Calculated properties

- wurtzite SiGe: HSE06@PBE theoretical VBM–CBM gap 0.97 eV [experiment: Si0.5Ge0.5 (alloy, amorphous): optical gap 1.43 eV (film, hydrogenated a-Si,Ge:H, about 50 at.% Ge, magnetron sputtered, Tauc plot)]
- ScSiGeNbO$_8$ in #119: optB88-vdW theoretical VBM–CBM gap 3.27 eV
- YSc2InN4 in P2/m, +1% uniaxial strain along [001], other dimensions held: PBE theoretical VBM–CBM gap 0.80 eV
- Sb$_2$POCl in #129: LDA theoretical VBM–CBM gap 0.00 eV
- SnPt2S6 in P-31m, +2% biaxial strain in the (0001) plane: GLLB-SC theoretical VBM–CBM gap 0.95 eV
- WSTe in P-3m1, P-3m1 order with 15% unlike pairs: PBE+D3(BJ) theoretical VBM–CBM gap 0.00 eV
- Li$_6$SnWS$_8$ in #111: RPBE (remark: doubtful: the gap is so narrow that the bands may be crossed or inverted) theoretical VBM–CBM gap 0.04 eV
- PdPtPI in #156: PBE theoretical VBM–CBM gap 0.00 eV
- rutile-type ZrO2 in P42/mnm: GW (G0W0@PBE) theoretical VBM–CBM gap 5.17 eV [experiment: ZrO2 (P21/c): band gap 5.5 eV]
- WTiO$_4$ in #65, (100) plane strained biaxially by -0.5%: TPSS theoretical VBM–CBM gap 0.00 eV
- Sc$_4$AlN$_5$ in #139, pressurized to 7.5 GPa: PBE (remark: doubtful: the gap is so narrow that the bands may be crossed or inverted) theoretical VBM–CBM gap 0.02 eV
- SnSe (stannous selenide), sheet, both in-plane lattice constants changed by +2%: HSE06@PBE theoretical VBM–CBM gap 1.30 eV
- WZ aluminium arsenide: HSE06 theoretical VBM–CBM gap 2.40 eV [experiment: AlAs (zincblende, F-43m): band gap 2.13 eV (300 K, indirect)]
- InAlP2 in P-4m2, +2% uniaxial strain along [001], other dimensions held: HSE06 theoretical VBM–CBM gap 2.27 eV [experiment: Al0.5In0.5P (alloy, F-43m): smallest direct gap 2.69 eV (film, 5 K)]
- ferroelectric LiNbO3 in R3c, +1% uniaxial strain along [1-100], other dimensions held: PBE theoretical VBM–CBM gap 3.50 eV [experiment: unstrained LiNbO3 (R3c): optical gap 3.8 eV (single crystal, approximate, absorption edge at 330 nm)]
- CuPt-ordered InGaAs2 in R3m, +1% biaxial strain in the (0001) plane: PBE theoretical VBM–CBM gap 0.00 eV [experiment: unstrained Ga0.5In0.5As (alloy, F-43m): band gap 0.81 eV]
- Mo in Im-3m, at 6 GPa: r²SCAN theoretical VBM–CBM gap 0.00 eV [experiment: Mo (Im-3m) at ambient pressure: band gap 0 eV (a metal, no gap)]
- CdMg3O4 in Cm, +3.6% shear strain between [010] and [001]: PBE0@PBE theoretical VBM–CBM gap 3.94 eV
- zinc-blende indium monoantimonide in #216, uniaxially strained by +1.2% along [111]: HSE06 theoretical VBM–CBM gap 0.00 eV [experiment: unstrained InSb (zincblende, F-43m): band gap 0.18 eV (298 K)]
- GeBi$_4$Te$_7$ in #164: HSE06@PBE theoretical VBM–CBM gap 0.66 eV [experiment: band gap 0.21 eV (electrical resistivity)]
- InGaSSe in #156, (0001) plane strained biaxially by -3%: HSE06@PBE theoretical VBM–CBM gap 2.00 eV
- Ga3AlSbPAs2 in Pm, +0.75% biaxial strain in the (001) plane: PBE0@PBE theoretical VBM–CBM gap 1.76 eV
- gray antimony (Sb), (0001) plane strained biaxially by +2%: PBEsol theoretical VBM–CBM gap 0.00 eV [experiment: unstrained Sb (amorphous): band gap 0.1 eV]
- KBiZr$_2$O$_6$ in #25, pressurized to 10 GPa: HSE06@PBE theoretical VBM–CBM gap 5.03 eV
- PbCaHfZrO$_6$ in #216: rSCAN theoretical VBM–CBM gap 3.60 eV
- AgCuAl$_4$ in #123, pressurized to 2.5 GPa: PBEsol theoretical VBM–CBM gap 0.00 eV
- ZnSnO2 in P4mm: HSE06@PBE theoretical VBM–CBM gap 1.81 eV
- Fe$_7$Mo in #187, pressurized to 4 GPa: r²SCAN+rVV10 theoretical VBM–CBM gap 0.00 eV
- MoRh in #166, (0001) plane strained biaxially by +2%, remaining dimensions unchanged: r²SCAN theoretical VBM–CBM gap 0.00 eV [experiment: unstrained MoRh (phase not stated): band gap 0 eV (a metal, no gap)]
- h-BN in P63/mmc, +1% biaxial strain in the (0001) plane: GW (G0W0@PBE) theoretical VBM–CBM gap 4.78 eV [experiment: unstrained BN (hexagonal (α-BN), P63/mmc): band gap 6.0 eV (approximate)]
- Ga2Al2GeO8 in Cm, +1% uniaxial strain along [001]: PBEsol theoretical VBM–CBM gap 2.95 eV
- 2H-stannic sulfide: MS2 theoretical VBM–CBM gap 1.59 eV [experiment: band gap 2.21 eV (CdI2 type, single crystal, 300 K, indirect, allowed transitions, optical absorption)]